DFT results

r²SCAN+rVV10, averaged at 300 K predicts that tetragonal Bi5O4S2Cl3 (space group No. 107) has a direction-averaged hole mass of 0.16 m0.

HSE06 gives tetragonal CsYSe4 (space group No. 125) a theoretical smallest direct band-gap energy E_g,dir of 1.95 eV.

r2SCAN predicts that hexagonal LaThTaO6 (space group No. 190) has an e_33,max of 0.21 C/m2, a maximum longitudinal piezoelectric strain coefficient of 1.7 pC/N, a maximum piezoelectric voltage constant g_33 of 9.3 mV m/N, a largest shear piezoelectric strain constant of 3.4 pC/N, a d_h of 0.0 pC/N and a maximum electromechanical coupling coefficient k_t² of 0.1 %.

r2SCAN gives tetragonal Ti7Ru4Cu4 (space group No. 139) a magnetic moment per atom of 0.0 μB/atom.

linear response in PBEsol predicts that orthorhombic Li2PdH3 (space group No. 71) has a λ of 0.70.

r2SCAN gives LaRh4H6 (space group P-6m2) a magnetic moment per atom of 0.0 μB/atom.

r2SCAN gives tetragonal CaPd2Al2 (space group No. 139) an energy width of the hyperbolic regime of 0.00 eV, a CIE 1976 a,b chroma of 14, a L* of 93, an a* of -4, a b* value of 14 and a minimum principal-axis plasma energy ħω_p,min of 4.01 eV.

PBEsol predicts that BeAuScS3 (space group P-3m1) (temperature: 300) has a proportion of heat-carrying phonon scattering caused by 4-phonon interactions at room temperature (Peierls-Boltzmann equation, DFT-PBEsol) of 11 % and a Λ_50 (PBEsol phonon BTE, 300 K) of 18.8 nm.

PBE against the same mixture predicts that orthorhombic TiGe2 (space group No. 63) (compare: mixture) has a PBE decomposition energy E_d (compound minus competing-phase mixture) of 3 meV/atom.

r2SCAN gives cubic LaCuH3 (space group No. 221) a largest local moment of 0.20 Bohr magnetons, a magnetization of 0.15 T, a magnitude of the spin polarisation of the Fermi-level density of states of 24 % and an energy gain of the FM state over the most stable alternative spin configuration of 30 meV per magnetic atom.

r2SCAN gives orthorhombic LiTlCdO3 (space group No. 44) an electronic dielectric constant of 5.91, a lowest optic-mode frequency ω_opt,min of 28 cm^-1, an ω_max(Γ) with LO–TO splitting of 531 cm^-1 and a frequency of Li vibrating in phase with its periodic images of 239 cm^-1.

r2SCAN predicts that monoclinic SrCo2PtO6 (space group No. 12) has a cell volume per atom of 13 A^3/atom.

r2SCAN gives γ-KNO3 a crystallographic density D_x of 2.22 g/cm³, an E_hull (compound itself excluded from the hull) of -142 meV/atom and a cohesive energy per atom of 3.89 eV per atom. Measurements on KNO3 (Pnma) find a density of 2.109 g/cm³ (specific gravity) and a cohesive energy of 1804.1 kJ/mol (298 K).

r2SCAN gives rhombohedral Ca2Pt3O8 (space group No. 166) a cell volume per atom of 13 A^3/atom. Measurements on it find a volume of 13.13 Å³/atom (diffraction).

r2SCAN gives Cs3Pb2F7 (space group Pc) a static dielectric constant ε_0 of 12.

r2SCAN gives orthorhombic NH4Na2I3 (space group No. 44) a crystallographic density D_x of 3.14 g/cm³, an E_hull (compound itself excluded from the hull) of 28 meV/atom and a cohesive energy per atom of 2.86 eV per atom.